Simulation summary

Ga$_2$PAs (space group P3m1) was studied in HISS, where its computed min. direct gap equals 1.993 eV. In the lab, GaP0.5As0.5 (alloy, F-43m) shows a smallest direct gap of 2.04 eV (polycrystal, 1e+17 carriers per cm³, 300 K, electroreflectance).

Within MN12-SX, B1 gallium(III) nitride is found to have a computed min. direct gap of 4.192 eV. Measurements on GaN (2H, P63mc) find a band gap of 3.44 eV (direct).

the indium gallium aluminum phosphide In$_4$GaAlP$_6$ (space group P3m1) was studied in BLYP, where its computed min. direct gap equals 0.622 eV.

Within evGW0@r2SCAN, BN (space group Fm-3m) is found to have a computed min. direct gap of 7.184 eV. Experiment gives BN (hexagonal (h-BN), P63/mmc) a smallest direct gap of 6.45 eV (film, doped, 300 K, photocurrent excitation spectroscopy).

the potassium gallium indium oxide K$_2$GaInO$_4$ (space group P2/m) was studied in GGA-PBEsol, where its computed min. direct gap equals 2.643 eV.

Within HSE06 hybrid DFT, delafossite AgAlO2 (space group R-3m) (+1.6% biaxial strain in the (10-10) plane) (remark: doubtful: the k-points may have missed a band edge, or a crossing of bands) is found to have a computed min. direct gap of 4.241 eV.

Sr$_2$Nb$_2$O$_7$ (strontium pyroniobate) (space group C2/m) was studied in r2SCAN meta-GGA, where its computed min. direct gap equals 4.717 eV. In experiments on Sr2Nb2O7 (layered perovskite, Cmc21), the band gap is 3.9 eV.

TiSiC2 (space group R3m) (at 12 GPa) was studied in rev-vdW-DF2, where its computed min. direct gap equals 1.380 eV.

Within HSE06 hybrid DFT, the tin silicide SnSi$_3$ (space group Imm2) (uniaxially strained by +1.6% along [001]) is found to have a computed min. direct gap of 0.659 eV, a strain energy E$_s$ of 2.570 meV atom⁻¹ and a uniaxial stress σ (positive in tension) of 2.212 GPa.

the thallium yttrium telluride TlYTe$_2$ (space group R3m) (with the lattice vectors of TlBiTe$_2$) was studied in HSE06 hybrid DFT, where its computed min. direct gap equals 2.299 eV.

Within HSE06 hybrid DFT, CdSe (cadmium selenide) (space group P2$_1$/m) (P = 1.5 GPa) is found to have a computed min. direct gap of 1.114 eV. When CdSe (hexagonal, P63mc) at ambient pressure is measured, the band gap is 1.74 eV.

Within MS0, ZrSn$_2$SiO$_8$ (space group Cmm2) is found to have a computed min. direct gap of 2.680 eV.